DFT results

Pb2IBr2Cl (space group Pmc21)
functional: r2SCAN+rVV10
atomic volume: 30.8 Å3/atom

MgIn2Te4 (space group I-42m)
functional: r2SCAN+rVV10
atomic volume: 35.1 Å3/atom

TeI (space group R-3m)
functional: optB86b-vdW
atomic volume: 36.3 Å3/atom
experimental value: TeI (P-1): volume 38.50 Å³/atom (diffraction)

Li6Zn2O5 (space group C2/m)
functional: r2SCAN+rVV10
atomic volume: 9.6 Å3/atom

CsSiH3 (space group R3m)
functional: r²SCAN
atomic volume: 24.0 Å3/atom

KCdAs3O6 (space group P3c1)
functional: r²SCAN
atomic volume: 17.4 Å3/atom

CsMo3S3 (space group P6_3/m)
functional: GGA-PBE
atomic volume: 24.9 Å3/atom

TiAu4 (space group I4/m)
functional: r²SCAN
atomic volume: 16.9 Å3/atom

Zn6SiO8 (space group Cm)
functional: HSE
atomic volume: 12.4 Å3/atom

α-Ga4GeO8
functional: r²SCAN
atomic volume: 10.8 Å3/atom
experimental value: volume 10.84 Å³/atom (diffraction)

La2LuYSb2 (space group P-4m2)
functional: r²SCAN
atomic volume: 30.9 Å3/atom

LiCaPd (space group Pnma)
functional: GGA-PBEsol
atomic volume: 20.3 Å3/atom

Re2Cu (space group P6_3/mmc)
functional: GGA-PBE
atomic volume: 14.3 Å3/atom

BaMgH4 (space group Cmcm)
functional: r²SCAN
atomic volume: 13.5 Å3/atom

Fe3RuN (space group Pm-3m)
functional: r²SCAN
atomic volume: 11.4 Å3/atom

CaAu (space group Pnma)
functional: r²SCAN
atomic volume: 25.1 Å3/atom

BiSI (space group C2/m)
functional: r2SCAN+D3
atomic volume: 31.6 Å3/atom
experimental value: BiSI (Pnma): volume 29.62 Å³/atom (diffraction)

Ga2B4O9 (space group C2/m)
functional: r²SCAN
atomic volume: 11.0 Å3/atom

Ce2OsPt (space group Amm2)
functional: r²SCAN
atomic volume: 22.3 Å3/atom

SrPdAs (space group P2_13)
functional: r2SCAN+rVV10
atomic volume: 23.8 Å3/atom

LaPd2Ga2 (space group P4/nmm)
functional: r²SCAN
atomic volume: 19.6 Å3/atom

CdInCl3 (space group Pnma)
functional: HSE06+D3
atomic volume: 28.3 Å3/atom

Tl3SrCl5 (space group Cm)
functional: r2SCAN+rVV10
atomic volume: 28.9 Å3/atom

AcBiBr (space group Cmcm)
functional: vdW-DF3-opt2
atomic volume: 35.5 Å3/atom